Computed values

Task: estimate the PET-MAD-S 1.6 (machine-learned potential) result for Mo4ZnInC2 (space group P-6m2).
Answer: Hill-averaged shear modulus GH 81.89 GPa, polycrystalline Young's modulus (Hill) 211.7 GPa, elastic constant C11 275.9 GPa, elastic constant C12 123.1 GPa, elastic constant C13 115.5 GPa and elastic constant C33 271.2 GPa

Task: estimate the MVS result for KNaCdO2 (space group C2/m).
Answer: me* 0.35 m₀

Q: What does r2SCAN give for yttrium nickel antimonide (YNiSb) (space group P63/mmc, hexagonal) (on the lattice of YNiAs)?
A: The nearest-neighbor distance averaged over all atoms is 2.556 angstrom and the Sb-site bond length averaged over the 3 nearest neighbours is 2.320 angstrom.

Task: estimate the PBEsol result for In3GaAl2N6 (space group P3m1) (-2.4% biaxial strain in the (0001) plane).
Answer: atomic volume 12.6 Å³ per atom

Task: estimate the HSE06 result for AgGa3As2Te2 (space group P-4m2, tetragonal).
Answer: lowest optical phonon frequency at Γ (imaginary shown as negative) 31.25 1/cm

Task: estimate the r2SCAN result for Zr2GaO (space group Cm).
Answer: lattice parameter a 5.471 angstrom, unit cell dimension b 3.160 angstrom, volumetric mass density 7.005 g/cm^3, nearest-neighbor distance averaged over all atoms 2.459 angstrom and average distance d_avg from Zr to the 3 nearest atoms 2.319 angstrom

Task: estimate the LAK result for Zr3AlC (space group Pm-3m).
Answer: computed energy gap 0.00 eV

Q: What does SOGGA give for lithium magnesium mercury arsenide (Li2MgHgAs2) (space group P-4m2, tetragonal)?
A: The ΔHf is -0.49 eV atom⁻¹.

Task: estimate the LDA result for Si2GeGa (space group Cm, monoclinic).
Answer: ΔHf 0.20 eV atom⁻¹

Q: What does optB88-vdW give for Cd2Sn2S3Se (space group R3m, rhombohedral)?
A: The atomic volume is 24.2 Å³ per atom.

Task: estimate the r2SCAN result for magnesium cadmium zinc telluride (MgCdZnTe3) (space group Cm, monoclinic).
Answer: volumetric mass density 4.990 g/cm^3, nearest-neighbor distance averaged over all atoms 2.708 angstrom, lattice parameter a 14.96 angstrom, unit cell dimension b 4.496 angstrom, lattice constant c 6.399 angstrom and angle β between the conventional lattice vectors a and c 115.3 deg

Task: estimate the HSE06 result for ordered InP0.8Sb0.2 (space group I-4m2, tetragonal).
Answer: computed lowest direct band-gap energy E_dir 0.727 eV

Q: What does SCAN give for Zr4MgSn intermetallic (space group I422, tetragonal) (remark: doubtful: it includes the strain energy of another functional's geometry)?
A: The ΔHf is -0.21 eV atom⁻¹.

Task: estimate the HSE06 result for monoclinic ZrO2 (space group P21/c) (at 10 GPa).
Answer: computed lowest direct band-gap energy E_dir 5.826 eV
Experiment gives ZrO2 (monoclinic, P21/c) at ambient pressure a smallest direct gap of 5.3 eV (electron energy loss spectroscopy).

Task: estimate the PBEsol result for ytterbium manganese antimonide (YbMn2Sb2) (space group P-3m1, trigonal) (remark: not the ground state).
Answer: net magnetic moment μ 1.09 μ_B/atom

Q: What does r²SCAN-L give for In3BN2P2 (space group P-4m2, tetragonal)?
A: The near-Fermi-level density of states (DOS, window half-width ≈ 0.2 eV) is 0.107 states/eV per atom.